Computed values

PBEsol run on orthorhombic La-Rh-Au compound La2Rh2Au (Cmmm, orthorhombic), compare: elements finished: volume calculated with the PBEsol functional = 22.14 Å³/atom, PBEsol formation energy = -0.688 eV per atom
PBEsol run on PtIn2 (Fm-3m), compare: mixture finished: volume calculated with the PBEsol functional = 21.56 Å³/atom, PBEsol formation energy = -0.482 eV per atom [measured: volume = 21.48 Å³/atom (diffraction)]
PBEsol run on hexagonal iridium antimonide IrSb (P63/mmc, hexagonal), compare: mixture finished: volume calculated with the PBEsol functional = 19.30 Å³/atom, PBEsol formation energy = -0.171 eV per atom
PBEsol run on tetragonal iron boride Fe3B2 (P4/mbm, tetragonal), compare: mixture finished: volume calculated with the PBEsol functional = 8.36 Å³/atom, PBEsol formation energy = -0.335 eV per atom, largest atomic magnetic moment calculated with the PBEsol functional = 1.79 Bohr magnetons
PBEsol run on monoclinic lithium calcium silicide LiCa2Si2 (C2/m, monoclinic), compare: mixture finished: volume calculated with the PBEsol functional = 21.71 Å³/atom, PBEsol formation energy = -0.459 eV per atom
PBEsol run on orthorhombic Y-Ni-Al compound Y4Ni3Al (Pmm2, orthorhombic), compare: elements finished: volume calculated with the PBEsol functional = 20.49 Å³/atom, PBEsol formation energy = -0.395 eV per atom